Computed values

Compound, Space group, Case, Theory, Remark, Result, measured
Er6BeS5, "C2/m, No. 12", -, "phonons alone in r²SCAN, at 300 K", -, mean free path of electrons at 300 K in r2SCAN 8.5 nm, -
TaSe, "R-3m, No. 166", -, r²SCAN+D4, -, net moment 0.00 μB per atom, -
Tm4NiIn, F-43m, -, DFT (r2SCAN), -, density 9.60 g/cm³; energy above competing phases 4 meV/atom; states at Fermi level 0.93 per eV per atom, -
Li2MgGeO4, Pmn21, -, "GIPAW in r²SCAN-L, on the structure from r²SCAN", -, shift of ²⁵Mg 39.3 ppm, -
BaCdS2, "Pnma, No. 62", -, "r²SCAN, without spin-orbit coupling, over all directions", -, mean electron mass 0.34 electron masses, -
ScTaC2, "R-3m, No. 166", -, DFT (r2SCAN), -, energy of formation -0.83 eV per atom, -
Bi3GeSe6, R3, -, DFT (r2SCAN), -, width of the hyperbolic range of photon energy 0.00 eV; chroma C* 5; lightness L* 76; redness a* -4; yellowness b* -4; least plasma energy over polarisations 1.32 eV, -
Si2SeS, P21/m, -, r²SCAN+rVV10, -, density 3.41 g/cm³; energy above competing phases 259 meV/atom; cohesive energy 4.07 eV/atom; states at Fermi level 0.04 per eV per atom, -
Sb2AsS2, "C2/m, No. 12", -, HSE06 with spin-orbit coupling, -, excess of the least direct gap over the band gap by HSE06 with spin-orbit coupling 0.13 eV; narrowing of HSE06's band gap by spin-orbit coupling 0.05 eV, -
HfZrC2, "P4/mmm, No. 123", -, "phonons alone in r²SCAN, at 300 K", -, mean free path of electrons at 300 K in r2SCAN 21.8 nm, -
Hf4N(111), "Pm-3m, No. 221", -, DFT (r2SCAN), -, surface energy 2.04 J/m², -
Ag2MnSiSe4, "Pc, No. 7", -, DFT (r2SCAN), -, bulk modulus 52 GPa, -
CdGaSbTe, "Pmn2_1, No. 31", -, hybrid DFT (HSE06), -, energy of formation -0.39 eV per atom, -
Ta2Au, "Fmmm, No. 69", -, DFT (r2SCAN), -, bulk modulus 206 GPa, -
AgGaGe2Se6, "Cc, No. 9", -, "AMSET without the carriers' screening of phonons (r²SCAN's bands fitted to HSE06's, with spin-orbit coupling)", -, share of polar phonons in the pure crystal's scattering of electrons at 600 K 93 %; ratio of the best axis's peak power factor with electrons at 600 K by AMSET to the worst axis's at that doping 2.1; peak power factor with electrons at 600 K by AMSET along the best axis 8.9 μW/(cm K²); conductivity with 10¹⁹ electrons per cm³ at 600 K by AMSET 9 S/cm; mobility with 10¹⁹ electrons per cm³ at 600 K by AMSET 6 cm²/(V s), -
Sm3Mg4Ga4(001), "Immm, No. 71", -, DFT (r2SCAN), -, surface energy 1.11 J/m², -
LaCuOTe, P4/nmm, "temperature: 600, bands: hse06, doping: 19", "Boltzmann transport with scattering in proportion to the density of states (r²SCAN's bands fitted to HSE06's, with spin-orbit coupling)", -, "Seebeck coefficient with 10¹⁹ electrons per cm³ at 600 K, with scattering in proportion to the density of states -259 μV/K; Seebeck coefficient with 10¹⁹ holes per cm³ at 600 K, with scattering in proportion to the density of states 260 μV/K", -
CeS, "Fm-3m, No. 225", -, DFT (r2SCAN), -, volume 24.5 Å³ per atom, volume 24.11 Å³/atom (diffraction)
Cd4TeSeS2, I-42m, -, hybrid DFT (HSE06), -, net moment 0.00 μB per atom, -
Zr3Au2Al, Fd-3m, -, DFT (r2SCAN), -, density 9.77 g/cm³; energy above competing phases 70 meV/atom; cohesive energy 5.11 eV/atom; states at Fermi level 0.69 per eV per atom, -
SnSiTe2, "Pm, No. 6", -, r²SCAN+rVV10, -, shear modulus 23 GPa; Young's modulus 56 GPa, -
Hf5ZnSnSb2(312), "Cmcm, No. 63", -, DFT (r2SCAN), -, work function 4.00 eV, -
Ca2Pt8Si, "Amm2, No. 38", -, DFT (r2SCAN), -, density 13.88 g/cm³; energy above competing phases 31 meV/atom; cohesive energy 5.70 eV/atom; states at Fermi level 0.43 per eV per atom, -
IrVO5, C2/c, -, r²SCAN+U, -, density 5.86 g/cm³; energy above competing phases 54 meV/atom; states at Fermi level 0.11 per eV per atom, -
InAsS4, "I-4, No. 82", -, hybrid DFT (HSE06), -, "complexity factor of the electrons in HSE06 1; electron mass in HSE06, in the lightest direction 0.65 mₑ; electron mass in HSE06, in the heaviest direction 0.97 mₑ; least vertical distance from the electrons' band to the next, near its edge, in HSE06 1.2 eV; assured complexity factor of the electrons in HSE06 1; assured density-of-states mass of the electrons in HSE06 0.82 mₑ", -
CaV3O8, "P2_1/m, No. 11", -, r²SCANh, -, theoretical least direct gap 0.67 eV; density 3.56 g/cm³; energy above competing phases 28 meV/atom, -
Zr4Os2N, "Fd-3m, No. 227", -, "r²SCAN, from the Fermi surface", -, mean plasma frequency 1.62 eV, -
PdCd2In, "P6_3/mmc, No. 194", -, DFT (r2SCAN), -, net moment 0.00 μB per atom, -
PdAuPb4, I422, -, "Eliashberg theory (on r²SCAN's linear response, with PBEsol's spin-orbit correction)", -, "coherence length without defects in r2SCAN, with any correction for spin-orbit coupling 144 nm; product of λ and the phonons' mean square energy 36.4 meV²; logarithmic mean energy of the phonons that couple in r2SCAN, with any correction for spin-orbit coupling 5.2 meV", -
La4Ti5Te3O24(100), "P1, No. 1", -, DFT (r2SCAN), may be polar, surface energy 0.93 J/m², -
LiMnTiO4, "C2/c, No. 15", -, r²SCAN+U, -, energy of formation -2.64 eV per atom, -
Ti3MnCo4(321), "Im-3m, No. 229", -, DFT (r2SCAN), -, surface energy 2.64 J/m², -